At the r2SCAN+rVV10 level, HfSn2 (Cmcm) ((001) in-plane biaxial strain of -2.25%, no out-of-plane cell relaxation) shows a calculated VBM–CBM gap of 0.00 eV.

According to r2SCAN, VFeCoSi (F-43m) (on the lattice of VFeCoGa) has a net magnetization of 0.50 μB/atom. Experimentally, VFeCoSi (alloy, Fm-3m) has a saturation moment per atom of 0.525 μB (film, 10 K, saturation magnetisation).

According to LDA, VMnGa2 (F-43m) (lattice parameters set to VMnAl2 values) has a maximum atom-resolved spin moment of 0.000 Bohr magnetons.

According to r2SCAN, TiNb2C2 (Immm) has an electron-phonon resistivity at 300 K of 24.3 μΩ-cm.